Benchmark for LiEu2Ge3 (Pnnm)

### Volume
| source | value | notes |
|---|---|---|
| r²SCAN | 23.45 Å³/atom | calculated |
| measured | 24.29 Å³/atom | 293 K, diffraction |